Compound & Space group & System & Functional & Remark & Result & experiment \\
\hline
AgYTe$_{2}$ & R3m & - & HSE03 & without LO-TO splitting & highest-frequency Γ mode without LO–TO splitting 212 cm-1 & - \\
AuMnSb & P4/nmm & - & HSE & not the ground state & electronic DOS in a window of about ±0.2 eV centered on the Fermi energy 0.192 states/eV per atom; spin polarisation near the Fermi level -1.51 %; largest local spin magnetic moment μ$_{spin}$ 4.640 μB & AuMnSb (F-43m): ordered moment = 4.2 μB (for Mn) \\
Sn$_{2}$Ge$_{3}$S$_{2}$Te$_{3}$ & Cm & +1% strain applied along the [100] axis & r²SCAN & - & average volume per atom 28 Å3/atom & - \\
Ti$_{2}$PtPd$_{3}$ & Pmm2 & - & PET-OMAD-S (machine-learned potential) & - & shear modulus (VRH average) 62.77 GPa; Hill Young's modulus E$_{H}$ 169.5 GPa; ν (Hill average) 0.350; longitudinal sound velocity v$_{l}$ (polycrystalline) 4.880 km s⁻¹; transverse elastic wave velocity in the polycrystal 2.344 km s⁻¹; θ$_{D}$ from elastic constants 319.7 K & - \\
Cu3As & Pm-3m & - & SOGGA11 & - & average volume per atom 25 Å3/atom & Cu3As (P-3c1): volume = 13.48 Å³/atom (diffraction) \\
BaSiSe3 & C2/m & - & LAK & - & theoretical electronic band gap 2.7 eV & - \\
CsBrF$_{6}$ & R$\bar{3}$m & (11$\bar{2}$0) biaxial strain, ε = +1.5% & r2SCAN+D4 & - & theoretical electronic band gap 4.1 eV & - \\
Ba3InN & Pm-3m & - & r²SCAN & - & unit-cell parameter a 5.580 angstrom; ρ$_{calc}$ 5.168 g/cm3; mean nearest-neighbour (NN) spacing 3.021 angstrom; average distance between N and its 6 nearest neighbours 2.790 angstrom & - \\
HfV2In4 & I4/mmm & - & PET-OMAD-S (machine-learned potential) & - & lowest q = 0 optical phonon frequency ν$_{opt}$ (minus sign if imaginary) 59.97 cm-1 & - \\
Co6Zn3Si2Ge & Cmmm & - & HSE & - & longitudinal sound velocity v$_{l}$ (polycrystalline) 6.226 km s⁻¹; transverse elastic wave velocity in the polycrystal 3.349 km s⁻¹; θ$_{D}$ from elastic constants 500.6 K & - \\
SrCdO₂ (strontium cadmium oxide) & P3₁21 & - & r²SCAN & - & formation energy -2.0 eV/atom & - \\
YTiSi & P4/nmm & - & LDA & - & electronic DOS in a window of about ±0.2 eV centered on the Fermi energy 1.123 states/eV per atom & - \\
LaGaOSeS & P2$_{1}$/m & - & HSE12s+SOC & - & average volume per atom 19 Å3/atom & - \\
AcAg2BSe3S & P1 & - & GGA-PBEsol & - & shear modulus (VRH average) 24.41 GPa; Hill Young's modulus E$_{H}$ 65.40 GPa; maximum phonon frequency at Γ (simulation cell) 643.1 cm-1; energy of mixing ΔE$_{mix}$ (reference states: AcAg$_{2}$BS$_{4}$ and AcAg$_{2}$BSe$_{4}$, both in space group I222) 3.657 meV per atom; ν (Hill average) 0.340; longitudinal sound velocity v$_{l}$ (polycrystalline) 3.786 km s⁻¹ & - \\
Rb2TeBr4 & I4/mmm & - & r2SCAN+SOC & doubtful & harmonic mean of the directional hole effective masses 6.878 m_e & - \\
SrCaHgF6 & Imm2 & - & LDA & - & shear modulus (VRH average) 34.05 GPa; Hill Young's modulus E$_{H}$ 91.79 GPa; maximum phonon frequency at Γ (simulation cell) 378.0 cm-1; ν (Hill average) 0.348; longitudinal sound velocity v$_{l}$ (polycrystalline) 4.983 km s⁻¹; transverse elastic wave velocity in the polycrystal 2.405 km s⁻¹ & - \\
Pt$_{2}$Pd$_{2}$In & Immm & - & PET-OMat-S (machine-learned potential) & - & lowest q = 0 optical phonon frequency ν$_{opt}$ (minus sign if imaginary) 65.03 cm-1 & - \\
VRu$_{2}$Zn & P4/mmm & - & LDA & doubtful: the differences between the cells may be largely numerical noise or rounding & lowest q = 0 optical phonon frequency ν$_{opt}$ (minus sign if imaginary) 49.24 cm-1 & - \\
Ag$_{2}$TiInO$_{4}$ & C2/m & - & HSE & not the ground state; doubtful & theoretical electronic band gap 0.5 eV & - \\
In$_{5}$AlAs$_{6}$ & P$\bar{4}$m2 & - & GGA-PBEsol & - & shear modulus (VRH average) 27.73 GPa; Hill Young's modulus E$_{H}$ 71.71 GPa; c$_{11}$ 100.3 GPa; c$_{12}$ 28.28 GPa; c$_{13}$ 45.32 GPa; c$_{33}$ 80.88 GPa & - \\
Cs$_{2}$NaGaF$_{6}$ & Fm$\bar{3}$m & - & HSE & without LO-TO splitting & highest-frequency Γ mode without LO–TO splitting 495 cm-1 & - \\
Li$_{2}$PbGeS$_{4}$ & I$\bar{4}$2m & - & GGA-PBEsol & - & lowest q = 0 optical phonon frequency ν$_{opt}$ (minus sign if imaginary) 40.77 cm-1; direction-averaged optical dielectric constant 7.888; static refractive index n(0) averaged over directions 2.808; extraordinary minus ordinary refractive index 0.040 & - \\
ordered ZnS$_{0.5}$Te$_{0.5}$ & P3m1 & (11$\bar{2}$0) biaxial strain, ε = +2.4% & GGA-PBEsol & without LO-TO splitting & highest-frequency Γ mode without LO–TO splitting 309 cm-1 & - \\
ScInAl$_{2}$N$_{4}$ & C2/m & - & TASK & doubtful & harmonic mean of the directional hole effective masses 0.588 m_e & - \\